## GeSi12C (R3m)
GFN1-xTB (tight binding) results
density of states within about 0.4 eV of the Fermi level: 0.109 states/eV per atom

## Mg2GeO4 (Fddd)
HISS results
calculated band gap: 6.09 eV
observed: Mg2GeO4 (spinel, Fd-3m): optical gap = 5.1 eV (film, spectroscopic ellipsometry)

## MnCoZn2(100) (I4/mmm), 7.3 Å thick film
LDA results
work function: 3.94 eV

## V4Mo3Co (P4/mmm), Nb_Mo (8-fold site), 1 in every 12 substituted
r²SCAN+rVV10 results
remark: doubtful: it includes the strain energy of another functional's geometry
substitution energy: 0.37 eV

## Pd2CuAs (Fm-3m), Au_Cu, 1 in every 8 substituted
PBEsol results
density of states within about 0.4 eV of the Fermi level: 0.424 states/eV per atom

## LaPdIn2, (001) thin film, ~11 Å thick, outermost In replaced by Sn
PBEsol results
density of states within about 0.2 eV of the Fermi level: 0.658 states/eV per atom

## As (P-3m1)
r²SCAN+D3(BJ) results
volume: 25.1 Å³ per atom
observed: As (R-3m): volume = 21.30 Å³/atom (4 K, diffraction)

## Ag3SF2 (C2/m), Se_S, 1 in every 5 substituted
HSE12 results
density of states within about 0.4 eV of the Fermi level: 0.137 states/eV per atom